How well do first-principles methods describe La3Au3Sb4 (I-43d)?

Direct gap
- experiment: 0.7 eV (smallest direct gap, polycrystal, optical reflectivity)
- calculated, PBE: 0.69 eV
- calculated, evGW@r²SCAN: 1.14 eV
- calculated, r²SCAN: 0.83 eV
- calculated, HSE06: 1.03 eV
- calculated, r²SCAN+rVV10: 0.85 eV
- calculated, LMBJ: 0.77 eV
- calculated, ωB97X: 4.46 eV
- calculated, GW (G₀W₀@HSE06): 1.18 eV
- calculated, WC: 0.66 eV
- calculated, r²SCAN+D4: 0.84 eV
- calculated, GW (G₀W₀@r²SCAN): 1.05 eV
- calculated, PBEsol: 0.74 eV

Band gap
- experiment: 0.15 eV (polycrystal, optical reflectivity)
- calculated, HSE06: 0.91 eV
- calculated, evGW@r²SCAN: 1.07 eV
- calculated, ωB97X: 4.40 eV
- calculated, r²SCAN+rVV10: 0.75 eV
- calculated, GW (G₀W₀@HSE06): 1.11 eV
- calculated, PBEsol: 0.57 eV
- calculated, LMBJ: 0.70 eV
- calculated, TASK: 0.90 eV
- calculated, r²SCAN+D4: 0.76 eV
- calculated, PBE: 0.59 eV
- calculated, r²SCAN: 0.76 eV
- calculated, G0W0 with spin-orbit coupling: 0.77 eV
- calculated, WC: 0.53 eV